crystal & symmetry & case & experiment & method & remark & result \\
\hline
alpha-Ga2O3 & R-3c & -1.2% uniaxial strain along [11-20] & - & PBEsol & - & mean transverse strain ε$_{trans}$ 0.419 % \\
Ga2PBr & P-6m2 & - & - & rev-vdW-DF2 & - & reciprocal of the direction-averaged inverse hole effective mass 0.838 m0 \\
Hf$_2$W$_2$C$_3$ & R$\bar{3}$m, rhombohedral & - & - & PET-OMat-S (machine-learned potential) & - & elastic stiffness constant C$_{44}$ 58.14 GPa \\
ZrSiS & P4/nmm, tetragonal & (001)-plane biaxial strain: +1% & unstrained ZrSiS (tetragonal PbFCl-type, P4/nmm): highest zone-centre phonon 347 cm⁻¹ (single crystal, 300 K, Raman spectroscopy) & MACE-MPA-0 (machine-learned potential) & without LO-TO splitting & highest-frequency Γ mode without LO–TO splitting 319 cm-1 \\
SrCdSi$_3$ & I4mm, tetragonal & - & - & PBE+D3 & - & calculated band gap 0.00 eV \\
TiHf$_3$C$_3$N & R3m, rhombohedral & (0001)-plane biaxial strain: +1% & - & PBE & - & ε$_{zz}$ (z normal to the (0001) plane) -0.487 % \\
LaGdO$_2$Se & P3m1, trigonal & - & - & MACE-MPA-0 (machine-learned potential) & - & lowest ω$_{opt}$(Γ) (< 0 if imaginary) 97.20 cm-1 \\
MgGeN2 & P3m1 & -0.5% biaxial strain in the (0001) plane & - & PBE & - & ΔE vs. the undeformed cell 0.667 meV atom⁻¹; mean in-plane normal stress in the tension-positive convention -1.525 GPa \\
AuCu5Sn4Bi2 & Cm & -1.5% biaxial strain in the (001) plane & - & PBEsol & - & density of states within about 0.4 eV of the Fermi energy 0.372 states/eV per atom; mean in-plane normal stress in the tension-positive convention -2.396 GPa \\
NaBaIn$_3$P$_4$ & P$\bar{4}$3m, cubic & - & - & PBE+D4 & - & bulk modulus B$_0$ 43 GPa \\
GeSi5C2 & Pmm2 & +1% biaxial strain in the (001) plane & - & PET-OMAD-S (machine-learned potential) & - & ΔE vs. the undeformed cell 1.684 meV atom⁻¹; mean in-plane normal stress in the tension-positive convention 1.822 GPa \\
InAlO$_3$ & Pm$\bar{3}$m, cubic & - & - & PW91 & - & density of states within about 0.2 eV of the Fermi energy 0.268 states/eV per atom \\
tetragonal BaTiO$_3$ & P4mm, tetragonal & (100)-plane biaxial strain: +0.8% & unstrained BaTiO3 (P4mm): highest zone-centre phonon 519 cm⁻¹ (polycrystal, Raman) & PBEsol & without LO-TO splitting & highest-frequency Γ mode without LO–TO splitting 529 cm-1 \\
TaNb$_5$N$_6$ & Imm2, orthorhombic & -2% axial strain in the [001] direction & - & r2SCAN & - & cell parameter a 2.971 Å; unit-cell parameter b 17.31 Å; unit-cell edge length c 5.009 Å; D$_{calc}$ 9.406 g/cm³; nearest-neighbor distance averaged over all atoms 2.208 Å; shortest Ta nearest-neighbour distance 2.198 Å \\
CdV$_2$O$_5$ & Pmmn, orthorhombic & - & - & PBE+U & - & cell parameter a 3.559 Å; unit-cell parameter b 11.75 Å; unit-cell edge length c 5.076 Å \\
AuMg$_3$ & P6$_3$/mmc, hexagonal & keeping the AuHg$_3$ lattice & - & PBE+D4 & doubtful & density of states within about 0.2 eV of the Fermi energy 0.353 states/eV per atom \\
CdSnO$_3$ & R32, rhombohedral & +3% (0001) biaxial strain, out-of-plane dimension fixed & - & r2SCAN & - & CBM effective mass 0.17 m0 \\
HfGeTi$_2$O$_8$ & Pmm2, orthorhombic & shear strain of +1.5% between the [010] and [001] directions & - & LDA & - & reciprocal of the direction-averaged inverse hole effective mass 2.271 m0 \\
MoTaN$_2$ & P$\bar{6}$m2, hexagonal & - & - & SCAN & - & density of states within about 0.2 eV of the Fermi energy 0.533 states/eV per atom; mean Fermi speed 3.594 10⁵ m/s \\
Mg2Zn3S5 & R3m & +1.5% biaxial strain in the (0001) plane & - & PBE & - & reciprocal of the direction-averaged inverse hole effective mass 0.546 m0 \\
pyrochlore La$_2$Ti$_2$O$_7$ & - & - & - & PBE & - & CBM effective mass 0.93 m0 \\
AuLi$_2$AsTe$_4$ & P$\bar{4}$2m, tetragonal & - & - & PBEsol & - & volume per atom 29.5 Å³ per atom \\
ScInAl$_2$O$_6$ & R3, rhombohedral & - & - & PBE & - & reciprocal of the direction-averaged inverse hole effective mass 2.086 m0 \\
MgZn$_6$O$_7$ & Cm, monoclinic & (001)-plane biaxial strain: +0.5% & - & PBE & - & reciprocal of the direction-averaged inverse hole effective mass 0.520 m0; ΔE vs. the undeformed cell 0.185 meV atom⁻¹; mean in-plane normal stress in the tension-positive convention 0.711 GPa \\